DFT (r2SCAN) gives CdZr(BO3)2 (R-3) a magnetic moment per atom of 0.00 μB per atom.
hybrid DFT (HSE06) gives BiSeCl (Pnma) a computed minimum direct band gap of 2.54 eV.
DFT (r2SCAN) gives L12 Cu3Pt a magnetic moment per atom of 0.00 μB per atom.
a learned potential, which relaxed it where DFT didn't gives BePZr (P-6m2, #187) a MLIP-relaxed volume of 13.46 Å³/atom, a formation energy (MLIP relaxation, no DFT) of -0.893 eV/atom and a MLIP E_hull (MLIP-relaxed structure) of 138 meV atom⁻¹.
hybrid DFT (HSE06) gives O3Rh2 (Pbca, #61) a computed energy gap of 2.40 eV. When it is measured, the band gap is 1.2 eV (III).
DD-r2SCANH with spin-orbit coupling gives CuNa2O2Rb (I4/mmm, #139) a smallest vertical gap relative to the band gap E_g, both from DD-r2SCANH of 0.46 eV.
DFT (r2SCAN) predicts that H3Li3Ni (P4/mmm, #123) (remark: the magnetic order is undecided) has a maximum local magnetic moment of 0.20 μB, a magnetization of 0.00 T, a magnitude of the spin polarisation of the Fermi-level density of states of 0.0 % and an energy change from FM to the most stable non-FM ordering of -1 meV per magnetic atom.
r2SCAN+rVV10 predicts that GaLiPo2 (Pna2_1, #33) has a mass per unit volume of 6.32 g/cc and a cohesion energy of 2.86 eV/atom.
r2SCAN+U gives Br4Li2Mn (I-4, #82) a smallest energy separation to the next band among states near the valence band maximum of 0.00 eV, a smallest principal effective mass of holes of 2.25 m_0, a highest hole effective mass in any crystal direction of 2.37 m_0 and a vertical energy spacing from the valence band edge to the next band below of 0.00 eV.
hybrid DFT (HSE06) predicts that Ba2OTe (P4/nmm) has a computed minimum direct band gap of 2.61 eV. In the lab, it shows a band gap of 2.93 eV (single crystal, optical absorption edge).
DFT (r2SCAN) gives GeS3Sn (Cc, #9) a r2SCAN high-frequency relative permittivity of 6.05.
anisotropic Eliashberg theory in PBEsol gives ILa2Se (R-3m, #166) a superconducting transition temperature from anisotropic Eliashberg theory of 1.1 K.